Simulation summary

* MnGa(100) slab in Pmma: r²SCAN specific surface energy 0.96 J/m2
* KCrVOS2 in Imma: a test of r²SCAN's magnetic order (no splitting calculated) (remark: not an altermagnet, but too close in energy to one to be ranked) mean AM spin splitting at the HSE06 level 0.000 eV
* Bi4As2S3 in C2/m: r²SCAN+rVV10 V/N 27.4 Å³ per atom
* In2CrO3 in Pm: r²SCAN+U calculated band-gap energy 0.00 eV
* c-Zr3N4 in I-43d, (110) surface: r²SCAN specific surface energy 2.23 J/m2
* AgBiHg4S3 in P-43m: r²SCAN+rVV10 net magnetic moment μ 0.00 μB per atom
* Cr(NH3)4O(OH)·2H2O in Cm: r²SCAN+rVV10 maximum local moment m_max 2.23 μ_B, magnetization 0.00 T, energy change from FM to the most stable non-FM ordering -145 meV per magnetic atom
* Zn2In2NbN5 in Pna21: r²SCAN V/N 13.7 Å³ per atom
* TiO2-B, spin-unpolarized: r²SCAN V/N 11.9 Å³ per atom [expt.: TiO2 (P42/mnm): volume 10.41 Å³/atom (diffraction)]
* Pd2CoGe in I4/mmm: r²SCAN crystallographic density Dx 10.30 g/cc, E_hull (compound itself excluded from the hull) 235 meV atom⁻¹, crystal binding energy relative to isolated atoms 4.36 eV atom⁻¹, DOS at the Fermi level 0.41 per eV per atom
* Sr5P3 in R-3m: r²SCAN E_f -1.14 eV atom⁻¹
* Na4Fe3AlO8 in P1: r²SCAN+U net magnetic moment μ 0.00 μB per atom
* Ag5TiS4 in P-1: r²SCAN+rVV10 V/N 18.7 Å³ per atom
* Cr2GaC in P63/mmc: r²SCAN E_f -0.09 eV atom⁻¹
* ordered In0.5Al0.5Se in C2/c: r²SCAN+rVV10 elastic shear modulus 14 GPa, E-modulus 36 GPa
* U2SiO8·2H2O in Fddd: r²SCAN+rVV10 E_f -2.43 eV atom⁻¹ [expt.: formation enthalpy -4045 kJ/mol for U2SiH4O10 (at 298 K, by oxide melt solution calorimetry)]
* SrInRuO5 in Pbam: r²SCAN net magnetic moment μ 0.00 μB per atom
* LuCoO3 in P63cm: r²SCAN+U E_f -2.51 eV atom⁻¹
* Nb2Fe in Cmmm: r²SCAN V/N 16.0 Å³ per atom
* LuFe3 in R-3m: r²SCAN net magnetic moment μ 1.63 μB per atom
* BaCa2(AsO4)2 in R-3: HSE calculated band-gap energy 5.99 eV
* Mn2ZrS4 in P4122: r²SCAN+rVV10 V/N 20.6 Å³ per atom
* Cu(OH)Br in P21/c: HSE06+D3 E_f -0.72 eV atom⁻¹
* V3Ni in Pm-3n: r²SCAN net magnetic moment μ 0.00 μB per atom